Calculated properties

Compound; Space group; System; Theory; Remark; Volume [Å³/atom]; lab value
C34H28N4; C2/m, monoclinic; -; rVV10; -; 9.6; volume = 10.25 Å³/atom (296 K, diffraction)
CsAu; Pm-3m, cubic; -; WC; -; 35.7; volume = 38.60 Å³/atom (293 K, diffraction)
MnCr6Ga6; Immm, orthorhombic; -; PBEsol; -; 13.7; -
Mn6Ga2Al; C2/m, monoclinic; -; r2SCAN; -; 14.7; -
MoIrCo5Al; Amm2, orthorhombic; -0.5% biaxial strain in the (100) plane; MACE-MPA-0 (machine-learned potential); -; 12.0; -
MnNi5; Cmmm, orthorhombic; -; MACE-MPA-0 (machine-learned potential); -; 11.3; -
HgGaBr4; P-1; +3% biaxial strain in the (001) plane; PET-OMAD-S+D3(BJ) (machine-learned potential); -; 29.7; -
Sn5S6; C2/m, monoclinic; -; r2SCAN; -; 24.9; -
NbCu2Al; P4/mmm, tetragonal; -; AM05; -; 13.7; -
C22H12S2; P2_1, monoclinic; at 6 GPa; rVV10; -; 8.4; C22H12S2 (P21) at ambient pressure: volume = 10.66 Å³/atom (293 K, diffraction)
AgHgF3; Pm-3m, cubic; -; r2SCAN; -; 17.9; -
cubic K2IrBr6; -; -; r2SCAN; -; 30.3; -
Mo4WAl; C2/m, monoclinic; -1% biaxial strain in the (001) plane; PBEsol; -; 15.1; -
Cs2KMoF6; Fm-3m; -; r²SCAN+rVV10; -; 19.0; -
Ba2GeO4; Ama2, orthorhombic; -; rigid-ion Morse (force field); -; 18.7; -
Fe6AlGe; P4/mmm; -; r2SCAN; -; 12.2; -
BaCuO6I; P-31m, trigonal; -; PBEsol; -; 15.3; -
NbMo2Pt2Al6; Cm, monoclinic; -; PBEsol; -; 15.2; -
Au2GaSn2; Cmc2_1, orthorhombic; -; r2SCAN; -; 24.1; -
Mn5Fe; Cm, monoclinic; -1.6% biaxial strain in the (100) plane; HSE06; doubtful: the cells may differ in a second way, such as a distortion that only some of them made, so their differences needn't come from the stated change; 10.0; -
IrSi; P21/c; +1.2% biaxial strain in the (001) plane; BEEF-vdW; -; 14.2; unstrained IrSi (Pnma): volume = 13.99 Å³/atom (diffraction)
GePbC; I-4m2, tetragonal; -; r2SCAN; -; 19.9; -
Sr2FeIr4Ge3; P-4m2, tetragonal; -1.5% uniaxial strain along [110]; PBEsol; -; 18.1; -
Co3PtCu; R3m, rhombohedral; at 5 GPa; r2SCAN; -; 11.9; -
Nb3CrN3; Immm, orthorhombic; -; LDA; -; 10.7; -
B2 CoFe; Pm-3m, cubic; -; r2SCAN; -; 11.4; volume = 11.66 Å³/atom (diffraction)
YZnGa; P-6m2, hexagonal; -; PBEsol; -; 19.4; -
TiGe2; I4/mmm, tetragonal; -; OFR2; -; 15.9; TiGe2 (Fddd): volume = 15.97 Å³/atom (diffraction)
NaInAs; C2/m; -1% biaxial strain in the (001) plane; PBEsol; -; 24.4; -
Ti3TaTl2C2; P3m1, trigonal; at 3 GPa; MACE-MPA-0 (machine-learned potential); -; 15.5; -
CsMg2Cd2As3; Pmmm; -; WC; -; 26.6; -
CoPt3GeSi3; Pm, monoclinic; -0.8% biaxial strain in the (010) plane; MACE-MPA-0 (machine-learned potential); -; 14.7; -